With r2SCAN+U, we obtain for BaLaMnF7 (space group I4mm) a mean atomic volume of 15.2 Å^3/atom.

With r2SCAN+rVV10, we obtain for MgNiPtS4Zn (space group P-1, #2) a mean atomic volume of 18.3 Å^3/atom.

Calculations on CoGa2KMnP (space group P4/nmm, #129) with r²SCAN yield a mean atomic volume of 20.6 Å^3/atom.

Calculations on C3Ta5 (space group C2/m, #12) with r²SCAN yield a mean atomic volume of 13.2 Å^3/atom.

Calculations on CoMoNiS4 (space group Pmmn, #59) with r2SCAN+rVV10 yield a mean atomic volume of 15.4 Å^3/atom.

With r²SCAN, we obtain for N2TaTi2 (space group P4/nmm, #129) a mean atomic volume of 11.4 Å^3/atom.

With r2SCAN+rVV10, we obtain for SrSn2Se5 (space group Pccn) a mean atomic volume of 27.5 Å^3/atom.

With r2SCAN+rVV10, we obtain for HfZrSnO5 (space group R-3m) a mean atomic volume of 13.5 Å^3/atom.

Calculations on CaCu3O12Os4 (space group Im-3, #204) with r2SCAN+U yield a mean atomic volume of 10.5 Å^3/atom.

Calculations on GaS5SnTa (space group P-3, #147) with r2SCAN+rVV10 yield a mean atomic volume of 21.6 Å^3/atom.

With r²SCAN, we obtain for B (space group R-3m, #166) a mean atomic volume of 7.3 Å^3/atom. Experiment gives B (P42/nnm) a volume of 7.68 Å³/atom (diffraction).

With r2SCAN+rVV10, we obtain for GeSiN2S (space group Cc) a mean atomic volume of 14.6 Å^3/atom.